Computed values

HSE gives CdMnS<sub>2</sub> (11-20) in R3m (8.2 Å thick) (remark: not the ground state) a calculated band gap of 2.2 eV. When bulk Mn0.5Cd0.5S (alloy) is measured, the optical gap is 2.24 eV (powder, direct-gap plot, (αhν)^2, diffuse reflectance Tauc plot). PBEsol0 predicts that SnGeSi<sub>2</sub>O<sub>8</sub> in P1 has a calculated band gap of 5.7 eV. HSE06@PBE predicts that a (11-20) slab of yttrium monoaluminate (YAlO<sub>3</sub>) (about 8 Å thick, orientation given in the ordered crystal's axes, with sulfur in place of the outermost oxygen) has a calculated band gap of 4.4 eV. optB88-vdW gives TaMoN in P4/nmm a calculated band gap of 0.0 eV. HSE predicts that the (11-20) surface of Zn2STe in P3m1 (6.1 Å film) has a calculated band gap of 3.0 eV. Experiment gives bulk ZnS0.5Te0.5 (alloy) a band gap of 2.36 eV. LDA predicts that an atomically thin sheet of ZrSnSe<sub>2</sub>Te<sub>2</sub> in P2/m (1-layer slab) has a calculated band gap of 0.0 eV. HSE06@PBE gives 4H-zinc monoselenide a calculated band gap of 2.3 eV. Measurements on ZnSe (cubic, F-43m) find a band gap of 2.67 eV (300 K). HSEsol predicts that ilmenite-type magnesium metagermanate has a calculated band gap of 5.7 eV. In the lab, MgGeO3 (Pbca) shows an optical gap of 5.68 eV (polycrystal, 295 K, diffuse reflectance). PBE+D3 predicts that cupric selenide (CuSe) in Pmmn has a calculated band gap of 0.0 eV. PW91 gives VCoNiSi<sub>3</sub> (11-20) in R3m (7.6 Å thick) a calculated band gap of 0.0 eV. GGA-PBE predicts that Na4ZrCO6 in C2 has a calculated band gap of 3.5 eV. r²SCAN predicts that a (100) slab of osmium diantimonide (OsSb<sub>2</sub>) (≈9 Å thick, Sb → P substitution at the outermost Sb sites) has a calculated band gap of 0.0 eV.